DFT results

Task: estimate the DD-RSH-CAM result for BCl [P42/nmc] (at 0.5 GPa).
Answer: calculated smallest direct gap 6.082 eV

Task: estimate the DSH result for NaCl-type SrO.
Answer: calculated smallest direct gap 6.525 eV
In experiments on it, the smallest direct gap is 5.79 eV (NaCl structure, 2 K, at X).

Q: What does r2SCAN meta-GGA give for hexagonal BaCaBiH [#187]?
A: The calculated smallest direct gap is 0.981 eV.

Q: What does HSEsol give for tetragonal CuGa4AlTe8 [#111]?
A: The calculated smallest direct gap is 0.908 eV.

Q: What does HSE06 hybrid DFT give for BaP [P-6m2]?
A: The calculated smallest direct gap is 1.246 eV.

Task: estimate the HSE06+D3(BJ) result for monoclinic BiSb3S6 [#8] (at a pressure of 1 GPa).
Answer: calculated smallest direct gap 0.926 eV

Task: estimate the HSE06 hybrid DFT result for h-BN [P63/mmc] (+3.6% uniaxial strain along [1-100], other dimensions held).
Answer: calculated smallest direct gap 5.745 eV
Experiment gives BN (hexagonal (h-BN), P63/mmc) a smallest direct gap of 6.45 eV (film, doped, 300 K, photocurrent excitation spectroscopy).

Task: estimate the LDA (VWN) result for tetragonal Cd2SiO4 [#139].
Answer: calculated smallest direct gap 1.966 eV

Q: What does sX-LDA give for wurtzite-stannite MgCu2SiS4 (-1.2% biaxial strain parallel to (010))?
A: The calculated smallest direct gap is 3.087 eV.
In the lab, unstrained MgCu2SiS4 (Pmn21) shows an optical gap of 3.2 eV (at an unstated temperature, by diffuse reflectance).

Q: What does HISS give for monoclinic Mg2ZnCdSe4 [#8] (+2% biaxial strain parallel to (010))?
A: The calculated smallest direct gap is 2.780 eV.

Task: estimate the HISS result for hexagonal LiLa2C3O9F [#187].
Answer: calculated smallest direct gap 6.892 eV

Q: What does HSE06 hybrid DFT give for B3 BeSe (+3% shear, axes [001] and [110])?
A: The calculated smallest direct gap is 5.173 eV.
As measured, unstrained BeSe (zincblende, F-43m) has a smallest direct gap of 5.5 eV (direct gap at zone centre).

Task: estimate the r2SCAN meta-GGA result for Mg2ZnS3 [Cc].
Answer: calculated smallest direct gap 3.596 eV

Task: estimate the HSE06 hybrid DFT result for trigonal SrCaNI [#164] (ε_biax = -1.5% in the (0001) plane, all other strains zero).
Answer: calculated smallest direct gap 3.100 eV

Task: estimate the HSE06 hybrid DFT result for BaCdBiH [P3m1].
Answer: calculated smallest direct gap 0.871 eV

Q: What does DFT (PBEsol) give for Cu2GaAlTe4 [I-42m] (on the lattice of Cu2InAlTe4) (remark: doubtful: the gap is so narrow that the bands may be crossed or inverted)?
A: The calculated smallest direct gap is 0.098 eV.
Experiment gives Cu2GaAlTe4 (alloy, I-42d) a band gap of 1.45 eV (nanostructure).